Simulation summary

rSCAN predicts that LiMnAs in P4/nmm (+1% biaxial strain in the (001) plane) has a total magnetic moment per atom of 0.00 μB/atom.
r2SCAN predicts that hexagonal CrSi2 (+1.2% uniaxial strain along [0001]) (remark: without LO-TO splitting) has an ω_max(Γ) of 484 1/cm. Measurements on CrSi2 (P6222) find a highest zone-centre phonon of 456 cm⁻¹ (the highest Raman-active mode, at 295 K, by Raman spectroscopy, on a single crystal).
PBEsol gives moganite (SiO2) (+2% uniaxial strain along [001]) a strain-induced change in total energy of 0.488 meV per atom and a uniaxial stress (tension positive) of 1.028 GPa.
PBE gives In2GaAs2Sb in P-3m1 (-1.6% biaxial strain in the (0001) plane) (remark: without LO-TO splitting) an ω_max(Γ) of 129 1/cm.